Fe5Ni6Ge in Immm, No. 71 by SOGGA11 => density of states N(E) averaged over approximately EF ± 0.4 eV 0.953 states/eV per atom, spin polarisation in the vicinity of the Fermi level -38.10 %, maximum site-projected spin moment 2.565 μ_B
PdNi7Ge4 in P-3m1, No. 164 by r2SCAN meta-GGA => density of states N(E) averaged over approximately EF ± 0.4 eV 0.512 states/eV per atom
Fe2Pt3Ni7 in C2/m by r2SCAN meta-GGA => density of states N(E) averaged over approximately EF ± 0.4 eV 0.746 states/eV per atom, spin polarisation in the vicinity of the Fermi level -59.75 %, shear modulus (VRH average) 103.6 GPa, Young's modulus (Voigt–Reuss–Hill average) 268.2 GPa, maximum site-projected spin moment 3.324 μ_B, νH 0.295
WCd12 in Im-3, No. 204 by DFT (PBEsol) => density of states N(E) averaged over approximately EF ± 0.4 eV 0.395 states/eV per atom
AuZn5 in P21/m by r2SCAN meta-GGA => density of states N(E) averaged over approximately EF ± 0.4 eV 0.249 states/eV per atom
CrSe in Cmcm, No. 63 by DFT-LDA => density of states N(E) averaged over approximately EF ± 0.4 eV 0.572 states/eV per atom, spin polarisation in the vicinity of the Fermi level 49.13 %, maximum site-projected spin moment 3.676 μ_B [experiment: CrSe (P63/mmc): ordered moment = 2.9 μB (powder, for Cr, in the basal plane, neutron diffraction)]
Li7Mg5Ni4Ag2 in Cm, No. 8, -0.5% biaxial strain in the (001) plane by HSEsol => density of states N(E) averaged over approximately EF ± 0.4 eV 0.315 states/eV per atom
Ru2Ir9Co in P4/mmm, No. 123, +2.4% biaxial strain in the (001) plane, other dimensions held by r2SCAN meta-GGA => density of states N(E) averaged over approximately EF ± 0.4 eV 0.914 states/eV per atom, spin polarisation in the vicinity of the Fermi level -3.02 %
In2SnGeGa2Se6 in Amm2, No. 38 by MGGAC => density of states N(E) averaged over approximately EF ± 0.4 eV 0.325 states/eV per atom
Hf3TiC2Te2 in P-3m1, No. 164 by DFT (PBEsol) => density of states N(E) averaged over approximately EF ± 0.4 eV 0.264 states/eV per atom
TaNbNi2Si2 in Pmn21, No. 31 by r2SCAN meta-GGA => density of states N(E) averaged over approximately EF ± 0.4 eV 0.562 states/eV per atom
In2SnSe in Pmn21, No. 31 by BEEF-vdW (remark: doubtful) => density of states N(E) averaged over approximately EF ± 0.4 eV 0.147 states/eV per atom
MoSn3Se8 in P3m1, No. 156 by rev-vdW-DF2 (remark: doubtful) => density of states N(E) averaged over approximately EF ± 0.4 eV 0.346 states/eV per atom
Ni5Co2SiGe3 in P3m1, No. 156 by v2-sregTM => density of states N(E) averaged over approximately EF ± 0.4 eV 0.656 states/eV per atom
MoNi9Sb2 in P4/mmm, No. 123 by DFT (PBEsol) => density of states N(E) averaged over approximately EF ± 0.4 eV 0.948 states/eV per atom
NbW2MoS8 in P3m1, No. 156, +2.4% uniaxial strain along [1-100], other dimensions held by r2SCAN+rVV10 => density of states N(E) averaged over approximately EF ± 0.4 eV 0.196 states/eV per atom, energy relative to the unstrained structure 7.159 meV atom⁻¹, axial stress under uniaxial loading (tensile positive) 5.136 GPa